PW91 gives InGaO3 (R3c) (+1.5% isotropic strain within the (11-20) plane) (remark: doubtful) a harmonic mean of the directional hole effective masses of 1.528 m_e.
PBEsol gives C15 SrIr2 (remark: doubtful) an average volume per atom of 19 Å³ per atom.
HSE06@PBE predicts that Sn7CdO8 (Cm) (remark: doubtful: the step to a band edge, which was taken from another method's bands, may not hold here) has a theoretical minimum direct band gap of 0.829 eV.
PET-OMAD-S (machine-learned potential) gives ZrTaMn (Imma) (-3% (010) biaxial strain, out-of-plane dimension fixed) a strain energy of 37.18 meV per atom and an average in-plane stress (σ_xx + σ_yy)/2 (tensile > 0) of -13.12 GPa.
PBE gives Co2P (dicobalt phosphide) (Fm-3m) (fixed Ir2P cell) a softest optical mode frequency at q = 0 (negative if unstable) of 175.1 1/cm.
r2SCAN gives In3PAs2 (I-4m2) (remark: without LO-TO splitting) a highest-frequency Γ mode without LO–TO splitting of 304 1/cm.
LAK gives ordered ZnS0.25Se0.75 (R3m) (remark: doubtful: it includes the strain energy of another functional's geometry) a ΔE_f of -0.9 eV per atom.
PBE gives ZrSi2O6 (C2) a harmonic mean of the directional hole effective masses of 3.976 m_e.
r2SCAN gives GeTa4C4Sn (P3m1) an a of 3.547 Å, a lattice constant c of 14.59 Å, a density ρ of 10.06 g/cm³ and a mean NN distance of 2.144 Å.
LDA gives Sc2AlN3 (C2/c) (+0.5% isotropic strain within the (100) plane) a theoretical minimum direct band gap of 1.432 eV.
PBEsol gives LiInHf2O6 (R3) (+2% uniaxial strain parallel to [0001]) a mean lateral strain ε_lat of -0.341 %.
r2SCAN predicts that rock-salt aluminum nitride has a theoretical bandgap energy of 5.5 eV. Experimentally, AlN (P63mc) has a band gap of 6.1 eV.
PBEsol predicts that wurtzite SnC (P63mc) has a softest optical mode frequency at q = 0 (negative if unstable) of 97.63 1/cm.
PBEsol gives NbWO4 (Pmn2_1) a theoretical bandgap energy of 0.0 eV.
PET-MAD-S 1.6 (machine-learned potential) predicts that ZnO (zinc(II) oxide) (+2% uniaxial strain parallel to [11-20]) has a strain energy of 1.568 meV per atom and a uniaxial stress (tension positive) of 2.217 GPa.
WC gives rock-salt lanthanum nitride a ΔE_f of -1.4 eV per atom. When it is measured, the formation enthalpy is -303.3 kJ/mol (298 K, Barin thermochemical tables).
rigid-ion Morse (force field) predicts that high quartz (silicon dioxide) (+4.5% (0001) biaxial strain, out-of-plane dimension fixed) has a strain energy of 47.40 meV per atom and an average in-plane stress (σ_xx + σ_yy)/2 (tensile > 0) of 11.30 GPa.
PBE+U predicts that Cs6TiVO7 (Pc) has an average volume per atom of 25 Å³ per atom.
r2SCAN gives hexagonal sodium antimonide (P6_3/mmc) (+2% uniaxial strain parallel to [1-100]) an average volume per atom of 29 Å³ per atom. In experiments on unstrained Na3Sb (P63/mmc), the volume is 29.48 Å³/atom (diffraction).
PBEsol predicts that Cs2Pt (P63/mmc) has a theoretical bandgap energy of 1.8 eV.
HSE06@PBE predicts that WMoS2Se2 (P-6m2) (+2% uniaxial strain parallel to [1-100]) has a theoretical bandgap energy of 1.2 eV. Measurements on WMoS2Se2 (alloy, P63/mmc) find an optical gap of 1.74 eV (nanostructure, UV-Vis absorbance).
PET-OMat-S (machine-learned potential) gives Li3NbS4 (P-43m) (+0.75% isotropic strain within the (001) plane) a softest optical mode frequency at q = 0 (negative if unstable) of 93.96 1/cm.
LDA predicts that SnPb3Se2Te2 (Pm) (remark: doubtful: it includes the strain energy of another functional's geometry) has a ΔE_f of -0.4 eV per atom.
r2SCAN gives thortveitite-type cadmium pyrovanadate (-3.6% (001) biaxial strain, out-of-plane dimension fixed) an electron band mass of 1.62 m_e.
MACE-MPA-0 (machine-learned potential) predicts that Pd3PtGe2Si2 (Pm) has a softest optical mode frequency at q = 0 (negative if unstable) of 61.05 1/cm.
PET-MAD-S 1.6 (machine-learned potential) predicts that Mg3SSe2 (P-3m1) has a compression modulus of 70 GPa.
HSE06@PBE predicts that K2TaSbO6 (P4/mmm) (+2% uniaxial strain along [110]) has a theoretical minimum direct band gap of 2.911 eV.
PBEsol gives a 2D form of ordered WS0.5Se1.5 (uniaxial strain of +3% in the sheet plane, transverse to the shortest primitive vector) (remark: doubtful) a harmonic mean of the directional hole effective masses of 2.228 m_e.
PBE+D3 predicts that HgZnSeTe (Pmm2) has an average volume per atom of 29 Å³ per atom.
PBEsol gives PbTiO3 (lead titanium oxide) (R3m) (-1% uniaxial strain parallel to [0001]) a strain energy of 0.802 meV per atom and a uniaxial stress (tension positive) of -1.844 GPa.
rev-vdW-DF2 gives MnH2O2 (P-3m1) (on the lattice of MgH2O2) a magnetic moment per atom of 1.0 μB per atom.
PBEsol gives NbMn (Cmmm) an average volume per atom of 14 Å³ per atom.